Calculated properties

crystal; symmetry; case; measured; functional; remark; result
C₂NbSi; R3m, no. 160; -; -; LDA (VWN); -; "D(E) averaged from about 0.2 eV below to about 0.2 eV above EF 0.457 states/eV per atom; avg. Fermi velocity vF 3.434 10⁵ m/s"
GeSiV; F222, no. 22; -; -; DFT-r2SCAN; -; D(E) averaged from about 0.2 eV below to about 0.2 eV above EF 0.516 states/eV per atom
CdSeSnTe; P4/nmm, no. 129; -; -; rev-vdW-DF2; doubtful; D(E) averaged from about 0.2 eV below to about 0.2 eV above EF 0.194 states/eV per atom
B₅CMg₃; Amm2, no. 38; +2.4% biaxial strain in the (010) plane; -; DFT-PBE; -; "D(E) averaged from about 0.2 eV below to about 0.2 eV above EF 0.162 states/eV per atom; energy relative to the unstrained structure 11.89 meV per atom; mean biaxial stress (tension positive) 8.627 GPa"
L10 FePt; P4/mmm; -; ordered moment 2.8 μB (for Fe, by neutron diffraction, on a bulk sample); revTPSS; -; "D(E) averaged from about 0.2 eV below to about 0.2 eV above EF 0.618 states/eV per atom; avg. Fermi velocity vF 5.348 10⁵ m/s; spin polarization near the Fermi level -38.36 %; largest atomic spin magnetic moment 2.918 Bohr magnetons"
Al₂CuNi; R3m, no. 160; -; -; DFT-PBEsol; -; D(E) averaged from about 0.2 eV below to about 0.2 eV above EF 0.465 states/eV per atom
PtSe₄Ta; P2/m, no. 10; -; -; RPBE; -; D(E) averaged from about 0.2 eV below to about 0.2 eV above EF 0.540 states/eV per atom
NiRu; P4/mmm, no. 123; -; -; DFT-PBEsol; -; "D(E) averaged from about 0.2 eV below to about 0.2 eV above EF 1.357 states/eV per atom; avg. Fermi velocity vF 3.758 10⁵ m/s; unscreened plasma energy averaged over polarisation directions 7.532 eV; intraband plasma frequency ωp (E ∥ ab) 7.716 eV; free-carrier plasma energy in the c direction 7.149 eV; directionally averaged resistivity–mean free path product 4.344 10⁻¹⁶ Ω m²"
ordered ReS₁.₅Se₀.₅; -; 2D slab; -; DFT-r2SCAN; -; D(E) averaged from about 0.2 eV below to about 0.2 eV above EF 0.246 states/eV per atom
triiron boride; Cmcm, no. 63; -; -; DFT-PBEsol; doubtful; D(E) averaged from about 0.2 eV below to about 0.2 eV above EF 0.910 states/eV per atom
rock-salt SiC; Fm-3m; -; -; DFT-PBEsol; -; "D(E) averaged from about 0.2 eV below to about 0.2 eV above EF 0.138 states/eV per atom; relative energy vs. the R3m polymorph 654.7 meV per atom"
BaPbGe2O6; P4/mmm; -; -; SCAN; doubtful; D(E) averaged from about 0.2 eV below to about 0.2 eV above EF 0.011 states/eV per atom
B2 cobalt monoaluminide; -; -; -; DFT-r2SCAN; -; "D(E) averaged from about 0.2 eV below to about 0.2 eV above EF 0.354 states/eV per atom; avg. Fermi velocity vF 3.015 10⁵ m/s"
CaO₄PbV; I4mm, no. 107; -; -; DFT (LDA); -; "D(E) averaged from about 0.2 eV below to about 0.2 eV above EF 0.287 states/eV per atom; spin polarization near the Fermi level 82.12 %; largest atomic spin magnetic moment 0.585 Bohr magnetons"
MoNbRu₂; P4/mmm, no. 123; +1.5% biaxial strain in the (100) plane; -; MS2; -; "D(E) averaged from about 0.2 eV below to about 0.2 eV above EF 1.097 states/eV per atom; mean biaxial stress (tension positive) 6.780 GPa"
PtSi₂Ti; P2₁/m, no. 11; +1.5% biaxial strain in the (001) plane; -; WC; -; "D(E) averaged from about 0.2 eV below to about 0.2 eV above EF 0.339 states/eV per atom; energy relative to the unstrained structure 4.809 meV per atom; mean biaxial stress (tension positive) 3.098 GPa"
CsInMoS4; F-43m; on the lattice of CsLiMoS4; -; vdW-DF-cx; -; D(E) averaged from about 0.2 eV below to about 0.2 eV above EF 0.710 states/eV per atom
Ga₂Se₂Te; R3m, no. 160; -; -; DFT (LDA); -; D(E) averaged from about 0.2 eV below to about 0.2 eV above EF 0.308 states/eV per atom
AsNiSe; Immm, no. 71; -; -; DFT-PBE; -; D(E) averaged from about 0.2 eV below to about 0.2 eV above EF 0.406 states/eV per atom
Al₇Ni; P-6m2, no. 187; -; -; DFT (LDA); -; D(E) averaged from about 0.2 eV below to about 0.2 eV above EF 0.397 states/eV per atom
ordered HfSi₀.₅Ge₀.₅; Pmmm, no. 47; -; -; LAK; -; D(E) averaged from about 0.2 eV below to about 0.2 eV above EF 0.394 states/eV per atom
ordered CdS₀.₅Se₀.₅; R-3m, no. 166; -; -; PBE+D3; doubtful: the average over energy may be far from the value at the Fermi level itself, and can even change the other way; D(E) averaged from about 0.2 eV below to about 0.2 eV above EF 0.107 states/eV per atom
Al₃LaLi₂; P6/mmm, no. 191; -; -; DFT-PBE; -; D(E) averaged from about 0.2 eV below to about 0.2 eV above EF 0.391 states/eV per atom
Bi₂CrIrO₆; P4mm, no. 99; on the lattice of Bi2CrCoO6; -; DFT-PBEsol; doubtful; "D(E) averaged from about 0.2 eV below to about 0.2 eV above EF 0.125 states/eV per atom; spin polarization near the Fermi level 59.07 %"
CoCr₂Ga; Fm-3m, no. 225; at 6 GPa; -; DFT-r2SCAN; -; "D(E) averaged from about 0.2 eV below to about 0.2 eV above EF 1.101 states/eV per atom; avg. Fermi velocity vF 2.311 10⁵ m/s; spin polarization near the Fermi level 59.56 %; largest atomic spin magnetic moment 2.713 Bohr magnetons"
Au₃Ga; Pm-3m, no. 221; -; -; WC; -; "D(E) averaged from about 0.2 eV below to about 0.2 eV above EF 0.376 states/eV per atom; avg. Fermi velocity vF 9.035 10⁵ m/s"
YMn2Sb2; P-3m1; at 6 GPa; -; DFT-PBE; -; "D(E) averaged from about 0.2 eV below to about 0.2 eV above EF 0.631 states/eV per atom; largest atomic spin magnetic moment 3.336 Bohr magnetons"
fluorite-type Al₂Cu; -; -; -; BLYP; -; "D(E) averaged from about 0.2 eV below to about 0.2 eV above EF 0.301 states/eV per atom; avg. Fermi velocity vF 11.14 10⁵ m/s"
Li2IrFeO4; R-3m; at 6 GPa; -; DFT-PBEsol; -; "D(E) averaged from about 0.2 eV below to about 0.2 eV above EF 0.630 states/eV per atom; spin polarization near the Fermi level -16.43 %; largest atomic spin magnetic moment 3.835 Bohr magnetons"
CdGaMg; I-4m2, no. 119; -; -; DFT-PBEsol; -; "D(E) averaged from about 0.2 eV below to about 0.2 eV above EF 0.426 states/eV per atom; avg. Fermi velocity vF 11.21 10⁵ m/s"
Al₂PtTi; Pmc2₁, no. 26; -; -; DFT-PBEsol; -; D(E) averaged from about 0.2 eV below to about 0.2 eV above EF 0.752 states/eV per atom
N₅Ti₄V; R-3m, no. 166; -; -; rVV10; -; D(E) averaged from about 0.2 eV below to about 0.2 eV above EF 0.459 states/eV per atom